At the optB88-vdW level, a freestanding sheet of GST-124 (GeSb2Te4) (remark: doubtful) shows an EA of 4.12 eV.

At the PBE+D3 level, a rhombohedral Ga4P2AsSb(11-20) slab (R3m) (8.1 Å film) shows an EA of 3.84 eV.

At the PBE level, an ilmenite-type nickel titanium trioxide(0001) slab (9.2 Å film) shows an EA of 4.80 eV.

According to AM05, a monoclinic GeSi3(100) slab (C2/m) (6.3 Å film, hydrogen-capped) has an EA of 3.33 eV.

According to PBE, a rhombohedral SnMgAs2(11-20) slab (R3m) (4.3 Å film) has an EA of 4.13 eV.

At the PBEsol level, the (11-20) surface of Ga2Al3As5 (Cm) (6.0 Å film) shows an EA of 5.04 eV.

At the PBE level, a trigonal YAuS2(11-20) slab (P3m1) (8.8 Å film) shows an EA of 3.48 eV.

At the HSE06@PBE level, a freestanding sheet of trigonal HfSSe (P3m1) (5 layers) (remark: doubtful: the k-mesh, or the interpolation on it, may be too coarse) shows an EA of 4.85 eV.

At the PBE level, an orthorhombic B3N2As(100) slab (Imm2) (8.6 Å film) shows an EA of 4.19 eV.

At the revPBE level, the (010) surface of In3AlP4 (Cm) (4.1 Å film) shows an EA of 3.35 eV.

At the PBE level, an orthorhombic Sn2SSe(100) slab (Pmn21) (6.2 Å film) shows an EA of 4.29 eV.

At the LDA level, the (100) surface of KNa2AsO4 (I-42m) (5.7 Å film) shows an EA of 2.57 eV.

At the LDA level, a freestanding sheet of monoclinic GeBiSbTe4 (P2/m) (2 layers) shows an EA of 4.44 eV.

At the HSE06@PBE level, a wurtzite aluminium nitride(10-10) slab (P63mc) (10.8 Å film) shows an EA of 2.63 eV. In experiments on AlN (wurtzite, P63mc), the electron affinity is 1.9 eV (298 K).

At the PBE+D3(BJ) level, a freestanding sheet of monoclinic GaIn3Se3S (Pm) (1 layer) shows an EA of 4.38 eV.

According to PBEsol, a monoclinic SnSi3(110) slab (C2/m) (11.6 Å film, hydrogen-capped) has an EA of 3.71 eV.

According to LDA, the (11-20) face of rhombohedral cadmium silicon diarsenide (CdSiAs2) (R3m) (4.2 Å film) has an EA of 4.46 eV. Experimentally, CdSiAs2 (chalcopyrite, I-42d) has an electron affinity of 3.85 eV.

At the revPBE level, a cubic gallium monophosphide(110) slab (11.7 Å film) shows an EA of 4.01 eV. Experiment gives it an electron affinity of 3.74 eV ((110) face, photoemission ionisation energy less the band gap).

At the HSE06 level, a zinc-blende gallium(III) antimonide(110) slab (F-43m) (10.8 Å film) shows an EA of 3.80 eV. Measurements on it find an electron affinity of 4.06 eV (single crystal, (110) face, photoelectric threshold minus gap).

At the HSE06 level, a NaCl-type barium monosulfide(110) slab (15.7 Å film) shows an EA of 1.83 eV. Measurements on BaS (cubic, Fm-3m) find an electron affinity of 0.84 eV (800 K).

At the r2SCAN level, the (100) surface of chalcostibite CuSbS2 (Pnma) (9.0 Å film) shows an EA of 4.72 eV. Measurements on CuSbS2 (Pnma) find an electron affinity of 3.43 eV (XPS).

According to HSE06@PBE, a chalcopyrite cadmium tin diphosphide(110) slab (I-42d) (6.3 Å film) has an EA of 4.57 eV. Measurements on CdSnP2 (chalcopyrite, I-42d) find an electron affinity of 4.41 eV.

According to LDA, a rhombohedral HgCdSSe(11-20) slab (R3m) (6.4 Å film) has an EA of 4.48 eV.

At the PBE+D3 level, an orthorhombic Cd3SSeTe(010) slab (Imm2) (8.8 Å film) shows an EA of 4.10 eV.